Computed values

r2SCAN gives Ir$_3$Pd intermetallic (Pm$\bar{3}$m) (in the Ni$_3$Pd lattice) (remark: doubtful) a mean Fermi velocity ⟨v$_F$⟩ of 4.927 10⁵ m/s. PBE predicts that YSc$_2$Al$_2$N$_5$ (yttrium scandium aluminum nitride) (R$\bar{3}$m) has a computed band gap of 0.46 eV. LDA predicts that Sc$_2$GaAlO$_6$ (scandium gallium aluminum oxide) (P$\bar{6}$m2) (-1% (0001) biaxial strain) has an average volume per atom of 10.3 A^3/atom. PBE gives Hf$_2$Ti$_3$CN$_4$ (R3m) (-3% (0001) biaxial strain) a D(E) averaged from about 0.2 eV below to about 0.2 eV above E$_F$ of 0.346 states/eV per atom, a strain energy of 31.45 meV per atom and an average in-plane stress (σ$_{xx}$ + σ$_{yy}$)/2 (tensile > 0) of -16.40 GPa. PBE predicts that chalcopyrite-type zinc germanium diphosphide (-3% (001) biaxial strain) has a harmonic mean of the directional hole effective masses of 0.186 mₑ, a strain energy of 15.61 meV per atom and an average in-plane stress (σ$_{xx}$ + σ$_{yy}$)/2 (tensile > 0) of -4.157 GPa. In the lab, unstrained ZnGeP2 (I-42d) shows a hole mass of 0.5 m_e (260 to 430 K, transport). r²SCAN+D3(BJ) gives In3Ga5Se6S2 (P3m1) a CBM effective mass of 0.15 mₑ. MACE-MPA-0 (machine-learned potential) predicts that Sc5Al3N8 (P2/m) (Pm order with 46% unlike pairs) has an E$_f$ of -1.63 eV per atom. HSE06 gives Al$_2$AsSb (P$\bar{4}$m2) a computed band gap of 1.30 eV. PBE+D3(BJ) gives Sn$_2$HfS$_6$ (tin hafnium sulfide) (P$\bar{3}$m1) (-1% (0001) biaxial strain) a CBM effective mass of 0.50 mₑ. SevenNet-l3i5 (machine-learned potential) gives Zr$_2$HfSiO$_8$ (Cmmm) (remark: without LO-TO splitting) a highest optical phonon frequency at Γ of 777 1/cm. PBE gives Cd3B2Sn3C2 (P-6m2) a cell length a of 3.860 angstrom, a length of lattice vector c of 14.08 angstrom, a density of 6.755 g/cc and an average nearest-neighbor distance of 2.332 angstrom. PBEsol predicts that Si$_2$CO$_6$ (C222) has a computed band gap of 5.87 eV. rev-vdW-DF2 predicts that tin(II) oxide (Pmn2$_1$) has an average volume per atom of 19.0 A^3/atom. Measurements on SnO (P4/nmm) find a volume of 17.46 Å³/atom (diffraction). HSE06 gives SnGe4Si (Imm2) (+2% biaxial strain in the (001) plane) a computed band gap of 0.22 eV. PBEsol gives Zn2SSe (P63mc) (remark: without LO-TO splitting) a highest optical phonon frequency at Γ of 332 1/cm. PBEsol predicts that HgSnS$_2$ (mercury tin sulfide) (P4/mmm) has a lowest optical phonon frequency at Γ (imaginary shown as negative) of 41.21 1/cm. PBE gives Ag$_5$CuSn$_2$ intermetallic (Pmm2) (-2% (100) biaxial strain) (remark: doubtful) a strain energy of 4.632 meV per atom. GLLB-SC predicts that HgZnS$_2$ (mercury zinc sulfide) (P6$_3$mc) (at 4.5 GPa) has a computed band gap of 1.39 eV. PET-OMat-S (machine-learned potential) gives Y$_6$ScInN$_8$ (yttrium scandium indium nitride) (C2/m) (+2% (001) biaxial strain) a strain energy of 11.54 meV per atom and an average in-plane stress (σ$_{xx}$ + σ$_{yy}$)/2 (tensile > 0) of 6.348 GPa. SCAN predicts that gamma′-NbCo$_3$ (-2% (001) biaxial strain) has a D(E) averaged from about 0.2 eV below to about 0.2 eV above E$_F$ of 0.706 states/eV per atom and a mean Fermi velocity ⟨v$_F$⟩ of 3.031 10⁵ m/s. PBEsol predicts that monoclinic gadolinium sesquioxide (C2/m) (-1.2% (001) biaxial strain) has a maximum local spin moment of 6.781 μ_B, a strain energy of 3.914 meV per atom and an average in-plane stress (σ$_{xx}$ + σ$_{yy}$)/2 (tensile > 0) of -3.449 GPa. PET-OMAD-S+D3(BJ) (machine-learned potential) gives KAuZrS$_3$ (potassium gold zirconium sulfide) (Cmcm) (remark: without LO-TO splitting) a highest optical phonon frequency at Γ of 341 1/cm. non-SCC DFTB (tight binding) gives SiO2 (Cmcm) (+0.5% biaxial strain in the (100) plane) an average volume per atom of 17.8 A^3/atom. Measurements on unstrained SiO2 (P3221) find a volume of 12.55 Å³/atom (diffraction). PBE predicts that Mo$_5$Ge$_3$ (molybdenum germanide) (I4/mcm) has an E$_f$ of -0.11 eV per atom.